DFT results

SrAl2HfO6 (space group R32), at 16 GPa
functional: DFT (r2SCAN)
remark: doubtful
directional harmonic mean hole mass ⟨1/mh*⟩⁻¹: 1.104 mₑ

α-quartz SiO2 (space group P3221)
functional: PBE+D3
calculated E_gap: 5.85 eV
measured: band gap = 8.9 eV (hexagonal, direct)

ordered Mg0.5Cd0.5ScV (space group Cmmm), +1.6% biaxial strain in the (001) plane
functional: DFT-PBEsol
a-axis length: 3.851 Å
unit-cell parameter b: 14.22 Å
unit-cell edge length c: 4.131 Å
density: 4.822 g cm⁻³
average nearest-neighbour interatomic distance: 2.742 Å
d_min(V–first shell): 2.562 Å

NbS2Cl2 (space group C2/m), -3.6% uniaxial strain along [001]
functional: GW (G0W0 from PBEsol)
calculated smallest direct gap: 2.379 eV

SnMgO2 (space group Pm)
functional: optB88-vdW
directional harmonic mean hole mass ⟨1/mh*⟩⁻¹: 2.018 mₑ

RuAuGe2 (space group Pmn21)
functional: DFT-PBEsol
calculated E_gap: 0.00 eV

Sn4Cu3Au (space group P2/m), +1.5% uniaxial strain along [100]
functional: vdW-DF-cx
E(ε) − E(0): 1.518 meV per atom
applied uniaxial stress (σ > 0 for tension): 1.724 GPa

ordered NaGaS1.5Se0.5 (space group Pm)
functional: DFT-PBEsol
density of electronic states g(E) within roughly 0.2 eV on either side of the Fermi level: 0.122 states/eV per atom

Na2Nb3S6Te (space group P-62m)
functional: DFT (LDA)
density of electronic states g(E) within roughly 0.4 eV on either side of the Fermi level: 0.340 states/eV per atom

NiNbSi (space group F-43m)
functional: DFT-PBEsol
enthalpy of formation: -0.43 eV atom⁻¹

PtSnTe4 (space group C2/m)
functional: PBE+D3(BJ)
density: 8.365 g cm⁻³
average nearest-neighbour interatomic distance: 2.772 Å
a-axis length: 13.00 Å
unit-cell parameter b: 4.146 Å
unit-cell edge length c: 7.223 Å
conventional-cell β: 122.8 °

CoNi3Si8 (space group Cmmm), -1.5% uniaxial strain along [001]
functional: DFT-PBE
longest center-to-vertex distance in the Si coordination polyhedron: 2.729 Å
mean transverse strain ε_trans: 0.488 %

HfNbTi2Si4 (space group Pmmm)
functional: PET-OMAD-S (machine-learned potential)
enthalpy of formation: -0.53 eV atom⁻¹

Lu2YTiO6 (space group R32)
functional: SevenNet-l3i5+D3(BJ) (machine-learned potential)
enthalpy of formation: -3.27 eV atom⁻¹

In2GaSe3, sheet, -0.5% uniaxial strain along a shortest lattice vector
functional: MACE-MPA-0 (machine-learned potential)
E(ε) − E(0): 0.146 meV per atom
uniaxial stress (tension positive): -0.269 N/m

wurtzite gallium antimonide
functional: DFT (r2SCAN)
calculated smallest direct gap: 0.420 eV
measured: GaSb (P63mc): band gap = 0.84 eV (nanostructure, monochromated valence EELS onset)